First-principles data

With r²SCAN, we obtain for Ta2AmRb2O7 (space group No. 139) an electronic DOS at the Fermi energy of 0.22 per eV per atom.
With r2SCAN+U, we obtain for MoCoF6 (space group No. 148) a closest Mo–F contact distance of 1.97 Å and a closest Co–F contact distance of 2.03 Å.
Calculations on PdI2Br (space group No. 59) with r2SCAN+rVV10 yield an average QTAIM atomic volume of Pd of 16.7 Å3, an average QTAIM atomic volume of I of 35.5 Å3 and an average QTAIM atomic volume of Br of 30.6 Å3.
With r2SCAN+rVV10, we obtain for C5H5BBrF4N (space group C2/c) an average volume per atom of 11.5 Å³ per atom. Experimentally, it has a volume of 12.44 Å³/atom (273 K, diffraction).
With r²SCAN, we obtain for Ti3Si (space group No. 82) a worst-axis resistivity scaling figure of merit ρ0 × λ of 39.1 ×10⁻¹⁶ Ω m².
Calculations on GaFeV6 (space group No. 200) with r²SCAN yield an ε1 at 633 nm of -9.5 and an imaginary part of the dielectric constant at a wavelength of 633 nm of 30.
Calculations on Au3CuLa2 (space group No. 69) with r²SCAN yield a spectral extent of optical hyperbolicity of 0.00 eV and an average imaginary part of the interband relative permittivity (800–2500 nm) of 38.
With r²SCAN, we obtain for Sb3O4Cl (space group No. 13) a band gap pressure coefficient of -71.8 meV/GPa, a computed bandgap volume deformation potential αV of 2.70 eV, a computed volume deformation potential of the minimum direct band gap of 2.21 eV and a K of 37.6 GPa.
Calculations on NiP2 (space group No. 58) with r²SCAN yield an average volume per atom of 13.7 Å³ per atom. Measurements on NiP2 (C2/c) find a volume of 14.59 Å³/atom (diffraction).
Calculations on Pt3Ca2 (space group No. 64) with r²SCAN yield an average QTAIM atomic volume of Ca of 13.5 Å3 and an average QTAIM atomic volume of Pt of 26.1 Å3.
Calculations on Bi2AuAgBa (space group No. 11) with r2SCAN+rVV10 yield an average QTAIM atomic volume of Ba of 28.6 Å3, an average QTAIM atomic volume of Ag of 24.8 Å3, an average QTAIM atomic volume of Au of 25.9 Å3 and an average QTAIM atomic volume of Bi of 31.7 Å3.
With r²SCAN, we obtain for Ti4C2O (space group No. 12) an average Bader charge of Ti of 1.38 e, an average Bader charge of C of -2.03 e and an average Bader charge of O of -1.48 e.
With r2SCAN+rVV10, we obtain for BaB2Br8 (space group No. 15) a formation enthalpy of -1.06 eV per atom.
With r²SCAN, we obtain for CsH4F5 (space group No. 88) a Cs 5p orbital occupancy per atom of 6.0, a normalized first moment of the occupied Cs 5p projected density of states about the VBM of -2.98 eV, a H 1s orbital occupancy per atom of 0.3, a normalized first moment of the occupied H 1s projected density of states about the VBM of -4.42 eV, a F 2p orbital occupancy per atom of 5.6 and a normalized first moment of the occupied F 2p projected density of states about the VBM of -1.07 eV.
With r²SCAN, we obtain for AuHf2P (space group No. 166) a bulk modulus B0 of 142 GPa.
Calculations on Hf2ZnN (space group R-3m) with r²SCAN yield a shear elastic modulus of 94.7 GPa, a Young modulus of 236 GPa, a Poisson's ratio (μ) of 0.24, a mass density of 11.8 g/cm3, a K of 154 GPa and a universal anisotropy index (5G_V/GR + KV/KR − 6) of 0.97.
With r²SCAN, we obtain for Ca2Ru3RhSi4 (space group P-4m2) a formation enthalpy of -0.86 eV per atom.
Calculations on Cu3Te4 (space group No. 12) with r2SCAN+rVV10 yield a CIELAB lightness L* of 76, a CIELAB a* (+ red, − green) of 3, a CIELAB yellow-blue coordinate b* of 7 and a CIELAB chroma C* of 7.
Calculations on C12H9Cl3INO (space group No. 2) with r2SCAN+rVV10 yield an effective mass of electrons of 6.70 m_0.
Calculations on Er4NiGa12 (space group Im-3m) with r²SCAN yield an elastic constant C11 of 165 GPa, an elastic constant C12 of 51.0 GPa and an elastic constant C44 of 62.0 GPa.
Calculations on Y3Si2O8Cl (space group No. 62) with r2SCAN+SOC yield a valence-band spin splitting of 0.00 meV, a k-linear spin-splitting coefficient of the valence band of 0.00 eV Å, a spin splitting of the conduction band of 0.00 meV and a linear spin-splitting coefficient of the conduction band of 0.00 eV Å.
Calculations on UHgCaBr6 (space group No. 163) with r2SCAN+rVV10 yield an electron density-of-states effective mass of 9.3 m_0, an effective density of states in the conduction band at room temperature of 7.2e+20 cm⁻³, an energy distance to the next-lowest conduction band with the same spin orientation of 0.00 eV, a ΔE from CBM to opposite-spin CBM of 0.90 eV, a valence-band hole effective mass of 1.2 m_0 and a mdh* of 0.70 m_0.
Calculations on ZrNH3F4 (space group No. 2) with r2SCAN+rVV10 yield an energy above hull (E_hull) of 0.0 meV atom⁻¹, a cohesive energy Ec of 4.86 eV per atom and a mass density of 3.55 g/cm3.
Calculations on stannite Cu2CdGeSe4 (space group I-42m) with r2SCAN+SOC yield a ΔSO of 0.13 eV, a valence-band spin splitting of 1 meV, a k-linear spin-splitting coefficient of the valence band of 0.18 eV Å, a spin splitting of the conduction band of 2 meV and a linear spin-splitting coefficient of the conduction band of 0.53 eV Å.